Computed values

We ran r2SCAN on La2NiCu (Fm-3m) and found that its electronic density of states near the Fermi level (within about 0.2 eV) is 0.846 states/eV per atom, its mean Fermi velocity ⟨vF⟩ is 3.883 10⁵ m/s and its E − E(P21/m) is 71.23 meV atom⁻¹.
When Hf2Re3Fe (R-3m) (with the lattice vectors of Hf2Mn3Fe) is calculated with PBEsol, the electronic density of states near the Fermi level (within about 0.2 eV) is 0.997 states/eV per atom, the spin polarization around the Fermi energy is 5.86 % and the highest spin moment of any atom is 0.569 Bohr magnetons.
We ran PBEsol on niobium disilicide (NbSi2) (P6/mmm) (remark: doubtful) and found that its electronic density of states near the Fermi level (within about 0.2 eV) is 0.605 states/eV per atom and its mean Fermi velocity ⟨vF⟩ is 6.564 10⁵ m/s.
When Cu8Ga (I4/mmm) is calculated with r2SCAN+SOC, the electronic density of states near the Fermi level (within about 0.2 eV) is 0.313 states/eV per atom.
When Al5NAs2Sb2 (Cm) (at 2 GPa) is calculated with PBEsol, the electronic density of states near the Fermi level (within about 0.2 eV) is 0.105 states/eV per atom.
We ran r2SCAN+SOC on MoPd8 (I4/mmm) (remark: doubtful: the average over energy may be far from the value at the Fermi level itself, and can even change the other way) and found that its electronic density of states near the Fermi level (within about 0.2 eV) is 0.788 states/eV per atom.
When Ti3Pd2PtIn3 (P-62m) is calculated with HSE06, the electronic density of states near the Fermi level (within about 0.2 eV) is 0.266 states/eV per atom, the spin polarization around the Fermi energy is 8.60 % and the highest spin moment of any atom is 0.726 Bohr magnetons.
We ran r2SCAN+rVV10 on Zr2MoSi2 (C2/m) and found that its electronic density of states near the Fermi level (within about 0.2 eV) is 0.475 states/eV per atom.
We ran TPSS on Mg2Sc2Pt3 (R-3m) (under biaxial strain of -1.5% in the (0001) plane) and found that its electronic density of states near the Fermi level (within about 0.2 eV) is 0.526 states/eV per atom.
We ran rVV10 on TaMo2Se2Te4 (P3m1) and found that its electronic density of states near the Fermi level (within about 0.2 eV) is 0.495 states/eV per atom.
When Co2WGe3 (P-4m2) is calculated with SCAN, the electronic density of states near the Fermi level (within about 0.2 eV) is 0.191 states/eV per atom.
When Ta4N5 (I4/m) (-2% biaxial strain in the (100) plane) is calculated with MS1, the electronic density of states near the Fermi level (within about 0.2 eV) is 0.170 states/eV per atom.
We ran HSE06 on IrNiGe2Si2 (R-3m) and found that its electronic density of states near the Fermi level (within about 0.2 eV) is 0.204 states/eV per atom.
When VTi2S2Se4 (P3m1) (with the lattice vectors of TaTi2S2Se4) is calculated with r2SCAN, the electronic density of states near the Fermi level (within about 0.2 eV) is 0.128 states/eV per atom, the spin polarization around the Fermi energy is 54.96 % and the highest spin moment of any atom is 1.217 Bohr magnetons.
When V3Ta2Al (P4/mmm) (with the lattice vectors of V3W2Al) is calculated with HSE06, the electronic density of states near the Fermi level (within about 0.2 eV) is 0.692 states/eV per atom, the Hill-averaged shear modulus GH is 52.92 GPa, the Hill-averaged Young's modulus is 147.3 GPa, the elastic stiffness c11 is 304.3 GPa, the elastic stiffness c12 is 229.8 GPa and the elastic stiffness c13 is 161.2 GPa.
We ran HSE06 on NaZr3O6 (Cm) and found that its electronic density of states near the Fermi level (within about 0.2 eV) is 0.167 states/eV per atom.
When Ni2In3 (P-3m1) (ε = +1.5% along [11-20], all other strain components zero) is calculated with PBEsol, the electronic density of states near the Fermi level (within about 0.2 eV) is 0.343 states/eV per atom, the total energy per atom referenced to zero strain is 1.946 meV atom⁻¹ and the axial stress under uniaxial loading (tensile positive) is 2.421 GPa.
When W2NiPt (Pmm2) (under 2 GPa pressure) is calculated with SOGGA11, the electronic density of states near the Fermi level (within about 0.2 eV) is 0.718 states/eV per atom and the mean Fermi velocity ⟨vF⟩ is 3.577 10⁵ m/s.
We ran TASK on Mg5Zr4 (I4/mmm) (under biaxial strain of -2% in the (110) plane) and found that its electronic density of states near the Fermi level (within about 0.2 eV) is 0.535 states/eV per atom.
We ran r2SCAN on MoPt3Cu2 (P4/mmm) (under biaxial strain of +0.5% in the (001) plane) and found that its electronic density of states near the Fermi level (within about 0.2 eV) is 0.575 states/eV per atom, its total energy per atom referenced to zero strain is 0.643 meV atom⁻¹ and its mean in-plane stress (negative in compression) is 1.268 GPa.
When InBiS2 (R-3m) is calculated with r2SCAN+rVV10, the electronic density of states near the Fermi level (within about 0.2 eV) is 0.132 states/eV per atom.
We ran HSE06 on NbNi7 (P-6m2) and found that its electronic density of states near the Fermi level (within about 0.2 eV) is 0.436 states/eV per atom, its Hill-averaged shear modulus GH is 80.66 GPa, its Hill-averaged Young's modulus is 215.5 GPa, its elastic stiffness c11 is 342.1 GPa, its elastic stiffness c12 is 169.8 GPa and its elastic stiffness c13 is 138.0 GPa.
When USbTe (P4/nmm) is calculated with LDA, the electronic density of states near the Fermi level (within about 0.2 eV) is 2.649 states/eV per atom, the spin polarization around the Fermi energy is 88.67 % and the highest spin moment of any atom is 2.231 Bohr magnetons. Experimentally, it has an ordered moment of 1.93 μB (tetragonal P4/nmm, single crystal, for U, magnetization).
We ran PBEsol+SOC on TaMoCo4Al2 (P4/mmm) and found that its electronic density of states near the Fermi level (within about 0.2 eV) is 0.748 states/eV per atom, its highest spin moment of any atom is 0.997 Bohr magnetons and its largest single-atom μ_orb (magnitude) is 0.045 Bohr magnetons.